PET-OMAD-S (machine-learned potential) gives a (110)-oriented Y8Zn2In surface in C2/m (14.4 Å film) an E_surf of 0.96 J m⁻².
vdW-DF-cx predicts that Rb4KI5 in I4/mmm has an electron effective mass of 0.34 m_0.
SevenNet-0+D3(BJ) (machine-learned potential) gives HAlSeO5 in C2/c an E_form of -1.52 eV per atom.
hybrid DFT (HSE06) gives CuIr3In8 in Pm-3m a bulk modulus B0 of 102 GPa.
ωB97X predicts that the point defect Ge_O in anatase titanium dioxide (1 in 20) has a calculated highest occupied to lowest unoccupied eigenvalue gap of 5.512 eV.
DFT (r2SCAN) gives the (001) surface of FeCu8 in I4/mmm (3.5 Å film) (remark: not the ground state; doubtful) a density of states within about 0.2 eV of the Fermi energy of 0.466 states/eV per atom.
DFT (r2SCAN) predicts that Ta3V3O13 in Cm has a largest atomic spin magnetic moment of 1.297 μB.
DFT (PBEsol) gives Na3HoCl6 in P2_1/c a unit cell dimension a of 6.765 Å, a b-axis lattice constant of 7.237 Å, a c of 12.01 Å, a theoretical density of 3.012 g/cm³, a ⟨dNN⟩ of 2.655 Å and a cell angle beta (conventional cell) of 123.1 deg. As measured, it has a = 6.868 Å (293 K, diffraction, on the paper's own axes).
DFT (LDA) predicts that a (0001)-oriented hexagonal close-packed barium surface (14.2 Å film) has a vacuum work function of 2.56 eV. Experimentally, Ba (bcc, Im-3m) has a work function of 2.5 eV (photoelectric).
DFT (PBEsol) predicts that a (100)-oriented HfPd2Cu surface in I4/mmm (9.8 Å film) has a density of states within about 0.2 eV of the Fermi energy of 0.701 states/eV per atom.
hybrid DFT (HSE06) gives the point defect Li_Zn in ZnInSn in F-43m (1 in 8) a density of states within about 0.4 eV of the Fermi energy of 0.362 states/eV per atom.
HISS gives the (101) surface of LaCu2P2 in I4/mmm (11.0 Å film) a density of states within about 0.2 eV of the Fermi energy of 0.232 states/eV per atom.